Computed values

Ga₃In₃As₅Sb in Pm by GGA-PBE => cell volume per atom 28 Å^3/atom
CoRh in P3m1, ε_biax = -2.4% in the (0001) plane by MACE-MPA-0 (machine-learned potential) => cell volume per atom 12 Å^3/atom
Pb₃C₂Ge in P3m1, at 3 GPa by PBEsol+SOC => cell volume per atom 21 Å^3/atom
CsPbI3 in P4/mbm, -1% biaxial strain in the (001) plane by PET-MAD-S 1.6+D3(BJ) (machine-learned potential) => cell volume per atom 47 Å^3/atom [experimental value: unstrained CsPbI3 (Pnma): volume = 44.51 Å³/atom (295 K, diffraction)]
NbSTe in F-43m by GGA-PBE => cell volume per atom 25 Å^3/atom
In₂Co₃Te₂ in R3̄m, in the ferromagnetic phase by GGA-PBEsol => cell volume per atom 18 Å^3/atom
Ca₂NBr (calcium nitride bromide) in R3̄m, ε_biax = +0.75% in the (0001) plane by DFT-LDA => cell volume per atom 20 Å^3/atom
MoWSe₂Te₂ in P6̄m2 by optB88-vdW => cell volume per atom 24 Å^3/atom